Calculated properties

zinc-blende MgSe (space group F-43m), +1.2% biaxial strain in the (001) plane by DFT-PBEsol → volume 26 Å³ per atom
Mg1 O3 P1 (space group No. 148) by SevenNet-0 (machine-learned potential) → formation enthalpy -1.7 eV per atom
B2 N1 P1 (space group No. 115) by DFT (r2SCAN) → lowest zone-center optical phonon frequency (negative if imaginary) 268.1 cm-1, average ε∞ 7.432, zero-frequency electronic refractive index (directional average) 2.726
As1 Ba1 Ga1 Rh2 (space group No. 107), +1% (100) biaxial strain, out-of-plane dimension fixed by SevenNet-0 (machine-learned potential) (remark: without LO-TO splitting) → highest-frequency Γ mode without LO–TO splitting 221 cm-1
Au2S (space group Pn-3m), at 4 GPa by hybrid DFT (HSE06) → a-axis length 5.217 Å, ρ 9.962 g/cc, average nearest-neighbor distance 2.259 Å, minimum distance from S to its nearest neighbors 2.259 Å, longest center-to-vertex distance in the S coordination polyhedron 2.259 Å, volume strain εV -4.817 %; vs expt.: Au2S (Pn-3m) at ambient pressure: a = 5.021 Å (diffraction); Au2S (cubic, Pn-3m) at ambient pressure: density = 11 g/cm³ (298 K)
MgAl2O4 (space group Cmcm), +2.25% uniaxial strain along [100] by HISS → computed energy gap 8.2 eV
Pd5Ag4 (space group I4/mmm) by LAK → computed energy gap 0.0 eV
CaRu2Al3 (space group P4/mmm) by DFT (r2SCAN) → D(E) averaged from about 0.2 eV below to about 0.2 eV above EF 0.480 states/eV per atom
YInGa2N4 (space group P3m1) by WC → computed energy gap 0.7 eV
Ag1 Al3 Ti1 (space group No. 156) by DFT-PBEsol → volume 18 Å³ per atom
C1 N1 Nb1 Ti1 (space group No. 164), constrained to the TiMoCN lattice by DFT (r2SCAN) → average nearest-neighbor distance 2.143 Å, average of the 6 shortest interatomic distances from the Nb site 2.225 Å
In2 Pd1 (space group No. 225) by PET-OMAD-S (machine-learned potential) → Voigt–Reuss–Hill shear modulus 20.22 GPa, Hill-averaged Young's modulus 56.03 GPa, C11 108.3 GPa, C12 68.45 GPa, C44 20.42 GPa, highest Γ-point phonon frequency of the simulation cell 171.9 cm-1
Ag1 Sc1 Se2 (space group No. 160), uniaxial [0001] strain of -1.5% by PET-OMat-S+D3(BJ) (machine-learned potential) → strain energy per atom 1.581 meV atom⁻¹, uniaxial stress (tension positive) -1.401 GPa
Co3 Fe1 Ga6 Ru2 (space group No. 12) by DFT (r2SCAN) → mean Fe–neighbor distance (8 nearest neighbors) 2.494 Å, mean Ru–neighbor distance (8 nearest neighbors) 2.529 Å
2H-MoTe2, uniaxial [1-100] strain of -0.5% by r²SCAN+rVV10 → avg. transverse strain εT 0.112 %
VRuNi2 (space group P4/mmm) by SOGGA → volume 12 Å³ per atom
Ag2Si (space group R-3m) by HISS → volume 18 Å³ per atom
ScPdCuSn (space group F-43m) by DFT (LDA) → volume 16 Å³ per atom
Ni2 Si2 Zr1 (space group No. 139) by mBEEF → formation enthalpy -0.8 eV per atom
SnGeSi4 (space group P3m1) by PET-OMAD-S (machine-learned potential) → volume 23 Å³ per atom
ScPtAl (space group P-62m), on the lattice of ScPtGa by HISS+SOC → D(E) averaged from about 0.2 eV below to about 0.2 eV above EF 0.467 states/eV per atom
ordered MgSnP1.5As0.5 (space group No. 5) by HISS → vt (polycrystal) 2.893 km/s, Debye temperature derived from elastic moduli 327.7 K
tellurantimony (Sb2Te3), uniaxial [1-100] strain of -0.8% by HSE06+D3(BJ) → computed energy gap 0.1 eV; vs expt.: unstrained Sb2Te3 (R-3m): band gap = 0.28 eV
tetragonal SrZrO3 (space group No. 140) by mBEEF → formation enthalpy -3.6 eV per atom; vs expt.: SrZrO3 (Pnma): formation enthalpy = -1767.3 kJ/mol (298 K)
OsGa (space group Pm-3m) by HISS (remark: without LO-TO splitting) → highest-frequency Γ mode without LO–TO splitting 215 cm-1
ordered Ba0.2Sr0.6Ca0.2O (space group No. 8) by DFT-PBEsol → vt (polycrystal) 3.256 km/s, Debye temperature derived from elastic moduli 419.2 K
Ge1 Si2 (space group No. 141), uniaxial [100] strain of +2% by GFN1-xTB (tight binding) (remark: doubtful: the gap is so narrow that the bands may be crossed or inverted) → computed energy gap 0.1 eV
C1 O1 Ru2 (space group No. 160) by OFR2 → formation enthalpy 0.1 eV per atom
MgTe (space group Fm-3m) by r²SCANh → computed energy gap 1.4 eV; vs expt.: MgTe (phase not stated): band gap = 3.49 eV
Ce1 Cl6 Cs1 K2 (space group No. 146) by MACE-MPA-0 (machine-learned potential) → bulk modulus 11 GPa
Cs1 O2 Sb1 (space group No. 15) by hybrid DFT (HSE06) → mean Cs–neighbor distance (6 nearest neighbors) 3.262 Å
C2 Hf1 Nb1 Ta1 (space group No. 44), (001)-plane biaxial strain: -2% by MACE-MPA-0 (machine-learned potential) → strain energy per atom 16.57 meV atom⁻¹, mean in-plane stress σ∥ (positive = tensile) -10.07 GPa